Simulation summary

| crystal | symmetry | system | functional | remark | result | experimental value |
|---|---|---|---|---|---|---|
| monoclinic Sn3HfO8 | C2/m | at the lattice parameters of HfTi3O8 | HSE03 | - | theoretical band gap 4.7 eV | - |
| cubic Al4CdMgO8 | F-43m | - | DFT-PBE | - | average electron effective mass 0.33 m_e | - |
| ThO2 | Fm-3m | +2% biaxial strain in the (001) plane | r2SCANh+SOC | - | theoretical band gap 5.7 eV | unstrained ThO2 (fluorite (cubic), Fm-3m): band gap 5.4 eV (single crystal, spectroscopic ellipsometry) |
| hexagonal BN | - | +1.5% biaxial strain parallel to (0001) | r2SCAN+rVV10 | - | V/N 9 Å3/atom | unstrained BN (P63/mmc): volume 9.04 Å³/atom (diffraction) |
| orthorhombic GeZr2O6 | Immm | - | DFT-PBE | - | density ρ 6.088 g/cm^3; mean nearest-neighbour distance 2.140 Å; lattice parameter a 3.556 Å; b-axis lattice constant 5.043 Å; c 10.68 Å; average distance from the Ge site to its 8 nearest neighbors 2.129 Å | - |
| NiTiO3 | R3c | - | mBJ | - | largest atomic spin magnetic moment 1.756 μ_B | NiTiO3 (R-3): ordered moment 2.25 μB (for Ni) |
| rhombohedral ScLiCs2Cl6 | R-3m | +3.6% biaxial strain in (10-10), no Poisson relaxation | PET-MAD-S 1.6 (machine-learned potential) | - | E_strained − E_unstrained 9.600 meV per atom; mean in-plane stress σ∥ (positive = tensile) 1.375 GPa | - |
| trigonal CoPO4 | P3121 | - | DFT-PBE | - | net magnetic moment μ 0.7 μB per atom | - |
| chlorargyrite (AgCl) | - | - | DFT-PBEsol | doubtful; without LO-TO splitting | highest Γ-point phonon frequency 103 1/cm | highest zone-centre phonon 119 cm⁻¹ (25 K, far-infrared reflection) |
| tetragonal Co10B4CTe | I422 | -1% biaxial strain parallel to (001) | MACE-MPA-0 (machine-learned potential) | - | V/N 9 Å3/atom | - |
| hexagonal La2O2S | - | - | MACE-MPA-0 (machine-learned potential) | without LO-TO splitting | highest Γ-point phonon frequency 374 1/cm | - |
| trigonal MoZrCN | P-3m1 | +3% biaxial strain in (0001), no Poisson relaxation | DFT-PBEsol | - | mean nearest-neighbour distance 2.261 Å; smallest first-neighbour distance of zirconium 2.346 Å; maximum first-shell bond length around zirconium 2.390 Å | - |
| monoclinic MnMgTe4 | P21/c | - | DFT-PBEsol | - | ΔEf -0.3 eV/atom | - |
| Hf3SiO8 | Pmm2 | on the lattice of Hf3TiO8 | BLYP | doubtful | direction-averaged hole mass mh (harmonic mean) 1.206 m_e | - |
| rhombohedral MnNa4SiF12 | R-3m | - | MACE-MPA-0 (machine-learned potential) | - | V/N 13 Å3/atom | - |
| rock-salt NbN | - | - | DFT (LDA) | doubtful: the cell's symmetry or starting geometry may have kept it from a lower structure | compression modulus 340 GPa | bulk modulus 292 GPa (single crystal, from measured single-crystal elastic constants) |
| orthorhombic Al3Co6TaTi2 | Pmm2 | +1.5% biaxial strain in (001), no Poisson relaxation | DFT-PBEsol | - | DOS near EF (about ±0.4 eV) 0.766 states/eV per atom; spin polarization near the Fermi level -0.80 %; largest atomic spin magnetic moment 0.388 μ_B; E_strained − E_unstrained 7.323 meV per atom; mean in-plane stress σ∥ (positive = tensile) 5.959 GPa | - |
| Ru2CuAl6 | C2/m | at 10 GPa | DFT-PBE | - | lattice parameter a 8.814 Å; b-axis lattice constant 3.119 Å; c 9.334 Å; density ρ 5.910 g/cm^3; mean nearest-neighbour distance 2.555 Å; smallest first-neighbour distance of ruthenium 2.555 Å | - |
| Ge2SbAlS5 | - | sheet, -1.6% biaxial strain in its plane | DFT-PBEsol | - | E_strained − E_unstrained 4.823 meV per atom; average in-plane stress σ2D (+ tensile, − compressive) -3.470 N/m | - |
| trigonal GaSrGeH | P3m1 | - | DFT-PBE | doubtful | mean nearest-neighbour distance 2.161 Å | - |
| hexagonal GaAlNi8La2 | P-6m2 | under +6.75% shear between [1-100] and [0001] | DFT-r2SCAN | - | theoretical band gap 0.0 eV | - |
| Fe11CuO16 | C2 | - | PBE+U | - | ΔEf -1.6 eV/atom | - |
| Sc2TiBiO6 | R3 | - | DFT-PBEsol | doubtful: the gap is so narrow that the bands may be crossed or inverted | theoretical band gap 0.1 eV | - |
| Tl | P63/mmc | -0.5% biaxial strain in the (0001) plane | DFT-PBEsol | doubtful: the k-mesh, or the interpolation on it, may be too coarse | lowest optical phonon frequency at Γ (imaginary shown as negative) 31.27 1/cm | - |
| rhombohedral AuNaC2N2 | R-3 | +1% biaxial strain parallel to (0001) | r2SCAN+D4 | - | V/N 17 Å3/atom | - |
| monoclinic AuPTe2O8 | P2 | - | DFT-PBEsol | doubtful | average electron effective mass 1.23 m_e | - |
| hexagonal ScY | P-6m2 | +2.4% biaxial strain parallel to (0001) | DFT-PBEsol | - | lattice parameter a 3.529 Å; c 5.257 Å; density ρ 3.921 g/cm^3; mean nearest-neighbour distance 3.325 Å; smallest first-neighbour distance of yttrium 3.325 Å; maximum first-shell bond length around yttrium 3.529 Å | - |
| trigonal Ni3CoSi2 | P-3m1 | - | DFT-PBE | doubtful: the average over energy may be far from the value at the Fermi level itself, and can even change the other way | DOS near EF (about ±0.2 eV) 0.566 states/eV per atom | - |
| hexagonal TiNbTaN3 | P-6m2 | - | DFT-PBEsol | - | DOS near EF (about ±0.4 eV) 0.359 states/eV per atom | - |
| CoWP | Pnma | -2.4% biaxial strain in the (001) plane | PET-OMat-S (machine-learned potential) | - | V/N 12 Å3/atom | - |
| monoclinic Zn2GeSiN4 | Pc | +2.25% biaxial strain parallel to (001) | DFT-PBEsol | - | theoretical direct band gap 2.445 eV | - |
| cubic NbTiLaRbO6 | F-43m | - | SevenNet-0 (machine-learned potential) | - | ΔEf -2.8 eV/atom | - |